Computed values

When vanadium replacing molybdenum in TiMoAlN (P63mc, No. 186) (1 in 8) is calculated with optB88-vdW, the density of states within about 0.4 eV of the Fermi level is 0.594 states/eV per atom.
When silicon replacing platinum (site 2 of 2) in Ni3Ti-type TiPt3 (1 in 24) is calculated with HSE06, the density of states within about 0.4 eV of the Fermi level is 0.342 states/eV per atom.
When chlorine replacing nitrogen (site 4 of 4) in TaNb6C3N4 (Cm, No. 8) (1 in 12) is calculated with r²SCAN, the density of states within about 0.4 eV of the Fermi level is 0.418 states/eV per atom.
We ran MACE-MPA-0 (machine-learned potential) on a neutral vacant gallium site (site 5 of 6) in Ga8N7P (Cm, No. 8) (32-atom cell, from the pure elements) and found that its defect formation energy is 3.87 eV.
When the Ni2CuAl4(11-20) surface (R-3m, No. 166) (8.1 Å film) is calculated with optB88-vdW (remark: doubtful: it includes the strain energy of another functional's geometry), the surface energy is 1.60 J/m2.
When a neutral lithium interstitial in InAl3Sb4 (I-42m, No. 121) (32-atom cell) is calculated with HSE06, the theoretical widest gap near the Fermi level is 1.516 eV and the theoretical gap between filled and empty levels is 0.000 eV.
We ran r2SCAN+rVV10 on Ba4Sr4CuAg3Sb4 (P-43m, No. 215) and found that its mean electron mass is 0.16 m_e.
We ran WC on the CaIrSn(100) surface (P4/nmm, No. 129) (8.8 Å film) and found that its density of states within about 0.2 eV of the Fermi level is 0.467 states/eV per atom.
We ran r2SCAN+rVV10 on platinum replacing boron in silver tetracyanoborate (P-43m, No. 215) (1 in 4) and found that its net spin moment of the cell is 1 μB and its largest spin moment on one atom is 0.141 μB.
We ran SevenNet-l3i5 (machine-learned potential) on Co2PdNi4 (R3m, No. 160) and found that its shear modulus (Hill average) is 87.75 GPa, its Young's modulus (Hill average) is 235.3 GPa, its elastic constant C11 is 397.9 GPa, its elastic constant C12 is 201.2 GPa, its elastic constant C13 is 144.4 GPa and its elastic constant C33 is 444.3 GPa.
We ran r2SCAN+SOC on the Zr3TiN4(100) surface (I4/mmm, No. 139) (11.2 Å film) and found that its density of states within about 0.2 eV of the Fermi level is 0.382 states/eV per atom.
We ran HSE06 on Li2PbF6 (R3) and found that its theoretical gap between filled and empty levels is 5.505 eV.
When a neutral vacant gold site in LaHfAu2Ga2 (Amm2, No. 38) (24-atom cell, from the pure elements) is calculated with PET-OMAD-S (machine-learned potential), the defect formation energy is 2.39 eV.
When neutral antisite arsenic on the indium sublattice (next to 2 As and 2 Sb) in In5AsSb4 (Cm, No. 8) (30-atom cell, from the pure elements) is calculated with MS-B86bl (remark: doubtful: it includes the strain energy of another functional's geometry), the defect formation energy is 1.34 eV.
We ran PBEsol+DMFT on the Ti2Cr2C3N(11-20) surface (R-3m, No. 166) (4.4 Å film) and found that its largest lasting moment of a d shell in the paramagnet is 0.392 μB, its largest instantaneous moment of a d shell is 1.942 μB and its mass enhancement of the quasiparticles is 1.303.
We ran r²SCAN on SnPt15Al8 (Cm, No. 8) and found that its lattice constant a is 10.82 Å, its lattice constant b is 8.215 Å and its lattice constant c is 9.625 Å.
When chlorine replacing fluorine (site 3 of 4) in barium magnesium tetrafluoride (Cmc21, No. 36) (12.5% Cl) is calculated with HSE06, the theoretical widest gap near the Fermi level is 7.396 eV and the theoretical gap between filled and empty levels is 7.396 eV. As measured, undoped BaMgF4 (Cmc21) has an optical gap of 9.5 eV (absorption onset from transmission and excitation spectra).
When Si substituting for C in Ti4NbC4 (I4/m) (1 in 16) is calculated with r2SCAN+D3(BJ) (remark: doubtful: it includes the strain energy of another functional's geometry), the substitution energy is 3.46 eV.
When iridium replacing silicon in stishovite (silicon(IV) oxide) (1 in 16) is calculated with r2SCAN+D3(BJ), the theoretical widest gap near the Fermi level is 3.412 eV and the theoretical gap between filled and empty levels is 0.482 eV. Measurements on undoped SiO2 (P42/mnm) find an optical gap of 8.75 eV (single crystal, 290 K, optical absorption threshold).
When Ca substituting for Gd in GdVO4 (I41/amd) (1 in 6) is calculated with PBEsol, the lattice constant a is 7.186 Å, the lattice constant c is 6.307 Å, the mean distance from the doped site to its 8 nearest neighbours is 2.427 Å and the change in volume per atom is 0.200 %.
When ZrFe4Al8 (I4/mmm, No. 139) is calculated with HSE06, the density of states within about 0.4 eV of the Fermi level is 0.314 states/eV per atom, the spin polarisation near the Fermi level is -16.85 % and the largest spin moment on one atom is 2.409 μB.
We ran rVV10 on HfTe (P4/nmm, No. 129) and found that its bulk modulus is 51 GPa.
We ran TASK on the CsBeCl3(110) surface (C2/m, No. 12) (20.9 Å film) (remark: doubtful: the result may have an error that comes from the set-up or the analysis) and found that its theoretical smallest direct gap is 7.029 eV.
When HgZn7S7Te (Pm, No. 6) is calculated with LDA, the theoretical widest gap near the Fermi level is 0.342 eV and the theoretical gap between filled and empty levels is 0.342 eV.